Calculated properties

MoCl3 (Pm-3m) was studied in PBEsol, where its average volume per atom equals 26.3 Å³/atom. In experiments on MoCl3 (C2/c), the volume is 22.32 Å³/atom (diffraction). Within MACE-MPA-0 (machine-learned potential), Cd4Te3S (Amm2) is found to have an average volume per atom of 35.6 Å³/atom.